First-principles data

When potassium dititanate (K2Ti2O5) (space group C2/m, No. 12) is calculated with DFT-r2SCAN, the r2SCAN high-frequency relative permittivity is 3.35. When AgGaTe2 (I-42d) is measured, the band gap is 1.32 eV (chalcopyrite, direct). When chalcopyrite silver gallium telluride is calculated with DFT-HSE06, the calculated Eg (direct) is 1.18 eV. When SrZnSe2 (space group Amm2) (no spin) is calculated with r²SCAN+rVV10, the average volume per atom is 26.3 Å³/atom. We ran DFT-r2SCAN on NSr4Tl2 (space group I41/amd, No. 141) and found that its formation energy per atom is -0.60 eV atom⁻¹. When Cd2Li2O3 (space group R-3m, No. 166) (temperature: 300) is calculated with DFT-r2SCAN, the κL along c at room temperature (r2SCAN-BTE) is 4.27 W/m·K. We ran AMSET (on r²SCAN's bands) on Cl2NbSSe (space group P-1, No. 2) and found that its electron mobility in the photodiode is 12.9 cm²/Vs and its mobility μp of holes in the photodiode material is 6.6 cm²/Vs. Experiment gives PbS2Sn (alloy, Pnma) a thermal conductivity of 1.16 W/(m K) (in the basal plane, 295 K). We ran r²SCAN+rVV10 on PbS2Sn (space group P21/m, No. 11) (temperature: 300) and found that its lattice thermal conductivity along the most conductive direction at room temperature (BTE, r2SCAN) is 2.74 W/m·K, its Tr(κL)/3 of the isotopically pure material at room temperature (BTE, r2SCAN functional) is 1.79 W/m·K, its Γ_4ph/Γ_total of heat-carrying phonons at room temperature (r2SCAN, BTE) is 9.4 %, its phonon mean free path at 50% cumulative lattice thermal conductivity at room temperature (BTE, r2SCAN) is 11.3 nm, its κ_lat along the a axis at room temperature from the phonon Boltzmann equation in r2SCAN is 0.88 W/m·K and its b-axis lattice thermal conductivity at room temperature from the Boltzmann transport equation with r2SCAN is 2.74 W/m·K. We ran DFT-r2SCAN on BaHgO2 (space group R-3m) and found that its bulk modulus B is 52 GPa. When LaLi3Sb2 (space group P-3m1, No. 164) is calculated with DFT-HSE06, the calculated Eg (direct) is 1.11 eV, the calculated density is 4.87 g/cc and the decomposition energy (negative if stable) is -34 meV/atom. When KLuO2 (space group R-3m, No. 166) is calculated with r²SCANh, the calculated Eg (direct) is 5.24 eV, the calculated Eg (with SOC) is 5.13 eV, the calculated density is 6.73 g/cc and the decomposition energy (negative if stable) is -168 meV/atom. When AlGeY (space group Cmcm, No. 63) is calculated with DFT-r2SCAN, the elastic shear modulus is 62 GPa and the tensile modulus is 150 GPa. We ran an independent-particle absorption spectrum (r²SCAN, shifted to HSE06's gap) on In2Se5 (space group C2/m, No. 12) and found that its calculated blueshift of the optical absorption onset from the electronic band gap is 0.40 eV, its birefringence (λ = 589 nm) is 1.848 and its RI at 589 nm is 4.18. We ran Eliashberg theory (on r²SCAN's linear response, with PBEsol's spin-orbit correction) on Ta7W5 (space group Cmmm) and found that its γ (r2SCAN, with SOC correction if any) is 33.75 mJ/(mol K²), its anisotropic Eliashberg Tc with the r2SCAN functional (incl. SOC correction, if any) is 0.8 K, its electron-phonon coupling strength is 0.464, its isotropic Eliashberg Tc (r2SCAN, SOC-corrected where applicable) is 0.7 K, its clean-limit London penetration depth (r2SCAN, with any spin-orbit correction) is 37 nm and its coherence length ξ of the defect-free superconductor from r2SCAN, with any correction for spin-orbit interaction is 750 nm. We ran r²SCAN+rVV10 on GeNi8 (space group I4/mmm, No. 139) and found that its bulk modulus B is 220 GPa. When MoFe2B4 (space group Immm) (wavelength: 633, thickness: 10) is calculated with DFT-r2SCAN, the lowest plasma energy ħω_p over all polarisations is 2.80 eV, the intermediate principal plasma energy normalized to the largest is 0.89, the R at 633 nm is 54 %, the LSPR quality factor −ε′/ε″ (λ = 633 nm) is 0.00, the L* is 78 and the a* (CIE 1976 L*a*b*) is 0.00. We ran r²SCAN+rVV10 on BPbSc3 (space group Pm-3m, No. 221) and found that its net magnetic moment μ is 0.00 μB/atom. When AlTc (space group P4/nmm, No. 129) is calculated with DFT-r2SCAN, the minimum over directions of the phonon-limited resistivity ρ at room temperature (r2SCAN, with SOC correction if any) is 20.43 micro-ohm cm. When C3Ta2V (space group P-3m1, No. 164) is calculated with r²SCAN, for the best-conducting or the mean polarisation (remark: above a zero of ε1 at 2.04 eV that is too damped to count), the lowest plasmon energy (best-conducting or mean polarization) is 23.83 eV. When C2MgO6Pb (space group R-3, No. 148) is calculated with an NMR calculation (GIPAW in r²SCAN-L), the Ω(¹³C) is 65.9 ppm. We ran r²SCAN+rVV10 on CuSe3Br (space group Pmna) and found that its κ_lat along the a axis at room temperature from the phonon Boltzmann equation in r2SCAN is 1.10 W/m·K, its b-axis lattice thermal conductivity at room temperature from the Boltzmann transport equation with r2SCAN is 0.64 W/m·K, its κL along c at room temperature (r2SCAN-BTE) is 1.38 W/m·K, its phonon mean free path at 50% cumulative lattice thermal conductivity at room temperature (BTE, r2SCAN) is 21.6 nm, its Tr(κL)/3 of the isotopically pure material at room temperature (BTE, r2SCAN functional) is 1.05 W/m·K and its Γ_4ph/Γ_total of heat-carrying phonons at room temperature (r2SCAN, BTE) is 10.0 %. When InMg2O6Sb (space group R3, No. 146) (temperature: 300) is calculated with Boltzmann equation in PET-MAD, on a structure that the potential relaxed and DFT didn't, the mean lattice thermal conductivity κL at room temperature (BTE, machine learning potential) is 12.48 W/m·K, the lattice thermal conductivity along the most conductive direction at room temperature from the Boltzmann transport equation with a machine-learned potential is 12.74 W/m·K, the lowest principal lattice thermal conductivity (LTC) at room temperature from a phonon BTE calculation with a machine learning potential (MLP) is 12.35 W/m·K, the ratio of κL along the most conductive direction to that along the least conductive at room temperature (Boltzmann transport, ML interatomic potential) is 1.03, the MLIP-BTE average κ_lat at room temperature with no isotope scattering is 12.56 W/m·K and the average phonon broadening relative to mode frequency at room temperature from the BTE with a machine-learning force field is 1.11 %. We ran DFT-r2SCAN on ScZr3N4 (space group R-3m) and found that its elastic shear modulus is 162 GPa and its tensile modulus is 400 GPa. We ran Boltzmann equation in r²SCAN+rVV10 on NdGaTe2 (space group R-3m) (temperature: 300) (remark: without scattering by electrons) and found that its Tr(κL)/3 at room temperature from DFT (r2SCAN) and the Boltzmann transport equation is 1.27 W/m·K, its lattice thermal conductivity along the least conductive direction at room temperature (dispersion-corrected r2SCAN) is 1.11 W/m·K and its κL,max/κL,min (r2SCAN+vdW, 300 K) is 1.22. When Mg2S3Zn (space group Cmc21, No. 36) is calculated with a fit to the RPA's screening (on r²SCAN's bands), the screening wavenumber is 1.22 Å⁻¹.